trigonal VSn3S7Se [P3m1], biaxially strained by +1% in the (0001) plane
functional: LDA
magnetic moment per atom: 0.09 μB per atom

orthorhombic LiMg14Ti [Amm2]
functional: GGA-PBEsol
magnetic moment per atom: 0.04 μB per atom

tetragonal VO2 [I4/m]
functional: HSE03
magnetic moment per atom: 0.33 μB per atom

Fe2CoPt3Ni2 [Pmm2], +6.75% shear strain between [001] and [010]
functional: AM05
magnetic moment per atom: 1.29 μB per atom

inverse Heusler Ti2CoSi, biaxially strained by -2% in the (001) plane
functional: r²SCAN
magnetic moment per atom: 0.75 μB per atom

monoclinic Rb6FeSb3 [P21/m]
functional: GGA-PBE
magnetic moment per atom: 0.30 μB per atom

cubic NaLiMn4S8 [F-43m], 15 GPa
functional: GGA-PBE
magnetic moment per atom: 0.71 μB per atom

Mn6SnGeC2 [P4/mmm], +2% uniaxial strain along [001]
functional: GGA-PBE
magnetic moment per atom: 0.68 μB per atom
expt.: unstrained MnSn0.166667Ge0.166667C0.333333 (alloy, Pm-3m): saturation moment per atom = 0.144 μB (1.8 K, isothermal magnetization M(H))

rhombohedral BiFeO3 [R3c], +3.6% biaxial strain in the (0001) plane, other dimensions held
functional: GGA-PBE
magnetic moment per atom: 0.00 μB per atom
expt.: BiFeO3 (perovskite): saturation moment per atom = 0.01 μB (in a saturating field, 5 K, weak ferromagnetism of canted antiferromagnet, epitaxial film, SQUID magnetometry)

FeCoNi2 [R-3m], -0.5% biaxial strain in the (0001) plane
functional: r²SCAN
magnetic moment per atom: 1.48 μB per atom

monoclinic LiCr2F7 [C2/c]
functional: PBE+U
magnetic moment per atom: 0.60 μB per atom

CoPd3Ni2 [C2/m], -1.5% uniaxial strain along [001]
functional: LDA
magnetic moment per atom: 0.69 μB per atom

monoclinic V3Se4 [C2/m], ferromagnetic configuration
functional: vdW-DF-cx
magnetic moment per atom: 0.28 μB per atom

ZrVTe8 [P422]
functional: GGA-PBE
magnetic moment per atom: 0.07 μB per atom

orthorhombic Ru2CoNi [Pmmm]
functional: GGA-PBE
magnetic moment per atom: 0.37 μB per atom

rhombohedral LaFeS3 [R3m], 4.5 GPa
functional: GGA-PBE
magnetic moment per atom: 0.00 μB per atom

Fe4Ni [Fmmm], +2% biaxial strain in the (001) plane
functional: GGA-PBE
magnetic moment per atom: 2.03 μB per atom
expt.: unstrained Fe0.8Ni0.2 (alloy): saturation moment per atom = 2.22 μB

orthorhombic CdMnFeO4 [Pnma]
functional: r²SCAN
magnetic moment per atom: 0.00 μB per atom

orthorhombic PtCo11 [Pmm2], 10 GPa
functional: LDA
magnetic moment per atom: 1.41 μB per atom

monoclinic CoSi3P3 [P21]
functional: GGA-PBE
magnetic moment per atom: 0.00 μB per atom

MnZnTe2 [P-6m2]
functional: GGA-PBEsol
magnetic moment per atom: 1.22 μB per atom

orthorhombic Cd4MnTe5 [Imm2]
functional: HSEsol
magnetic moment per atom: 0.50 μB per atom

Cu2Sc3GaO8 [R-3m], +3% biaxial strain in the (11-20) plane, other dimensions held
functional: GGA-PBE
magnetic moment per atom: 0.14 μB per atom

L21 ZnCo2Ge, lattice parameters set to FeCo2Ge values
functional: SCAN
magnetic moment per atom: 0.26 μB per atom

FeI2 [P-3m1], +2% uniaxial strain along [11-20], other dimensions held
functional: r2SCAN+rVV10
magnetic moment per atom: 0.00 μB per atom

NbWCo6 [P-6m2], spins ferromagnetic
functional: GGA-PBEsol
remark: doubtful: the smearing may have much effect on the result
magnetic moment per atom: 0.00 μB per atom

cubic perovskite BaMnO3
functional: GGA-PBE
magnetic moment per atom: 0.00 μB per atom

tetragonal NdOBr [P4/nmm]
functional: r²SCAN
remark: not the ground state
magnetic moment per atom: 1.00 μB per atom

tetragonal MgMn4O9 [P4/n]
functional: r²SCAN
magnetic moment per atom: 0.86 μB per atom

rhombohedral NaTiNBr [R3m], biaxially strained by +1.5% in the (0001) plane
functional: optB86b-vdW
remark: doubtful: the smearing may have much effect on the result
magnetic moment per atom: 0.25 μB per atom

Cr2Te3 [R-3], +1.2% uniaxial strain along [0001]
functional: GGA-PBEsol
magnetic moment per atom: 0.02 μB per atom
expt.: unstrained Cr2Te3 (P-31c): net moment = 0.8 μB/atom (from magnetisation measurements)

EuTa2O6 [P4/mmm], -1.6% biaxial strain in the (001) plane
functional: GGA-PBE
magnetic moment per atom: 0.75 μB per atom